Calculated properties

According to DFT-r2SCAN, a film, in (11-20) orientation, of BaSn5 (≈8 Å thick, Sn → Pb substitution at the outermost Sn sites) (remark: doubtful) has a DOS within ~0.2 eV of E_F of 0.514 states/eV per atom.

At the DFT-PBEsol level, a neutral W vacancy (V(W)) in WN (tungsten mononitride) (P-3m1) (simulation box of 36 atoms) shows a mean outward relaxation of the nearest neighbours around the defect of -0.011 angstrom and a greatest distance moved by any host atom of 0.178 angstrom.

At the WC level, AuCuSn8 (C222) shows a DOS within ~0.2 eV of E_F of 0.447 states/eV per atom.

According to RPBE, a neutral Si vacancy (V(Si)) (site 1 of 2) in ordered Ge0.5Si2.5N4 (I-4) (simulation box of 28 atoms) has a total magnetic moment per cell of 4 μB and a max. atomic spin moment m_s of 0.431 μB.

According to DFT (LDA), the (100) facet of ordered Hf0.5Ti0.5O2 (I-4m2) (slab thickness = 7.8 Å) (remark: doubtful: it includes the strain energy of another functional's geometry) has a surface energy of 0.93 J/m².

According to WC, a neutral Ni vacancy (V(Ni)) (site 2 of 2) in CoNi3Si8 (Cmmm) (supercell size: 24 atoms, reference: pure elements) (remark: doubtful: it includes the strain energy of another functional's geometry) has a formation energy of 2.67 eV.

At the r²SCAN+D3(BJ) level, a sheet of In2TeSe (R3m) (1 layer) (remark: doubtful) shows a VBM depth below vacuum of 5.55 eV.

At the WC level, the (11-20) surface of CdZnS2 (R3m) (4.0 Å film) shows a computed band gap E_g of 2.69 eV.

According to PBE+D3(BJ), S (elemental sulfur) (P3221) (remark: doubtful) has a volume of 23.3 Å3/atom. As measured, S (Fddd) has a volume of 25.76 Å³/atom (298 K, diffraction).

At the PBE+D3(BJ) level, H4MgO4Zn (C2/m) shows a volumetric mass density of 3.249 g/cm3, an avg. NN distance r_NN of 1.197 angstrom, a unit-cell edge length a of 10.69 angstrom, a cell parameter along the b axis of 3.185 angstrom, a c of 5.520 angstrom and a β angle of the conventional unit cell of 120.9 deg.

According to DFT-r2SCAN, the (0001) surface of ReFe3 (P63/mmc) (8.0 Å film) (remark: doubtful) has a surface energy of 3.31 J/m².

According to PET-OMat-S+D3(BJ) (machine-learned potential), a nanosheet of BiTeI (bismuth tellurium iodide) (P3m1) (2 ML) has an energy of cleavage of 0.29 J/m².

At the DFT-r2SCAN level, ordered Sn0.5Ge0.5S2 (P2/m) shows a harmonic mean of the directional hole effective masses of 1.032 m₀.

According to PET-OMAD-S+D3(BJ) (machine-learned potential), a sheet of CdCl2 (R-3m) (2 layers) has an energy of cleavage of 0.29 J/m².

At the PBE+D3(BJ) level, ordered Mo0.25W0.75S2 (R3m) shows a harmonic mean of the directional hole effective masses of 0.648 m₀.

According to HSE06@PBE, the (010) facet of ordered Ga0.6Al0.4P (Cm) (slab thickness = 3.8 Å) has a computed band gap E_g of 2.78 eV.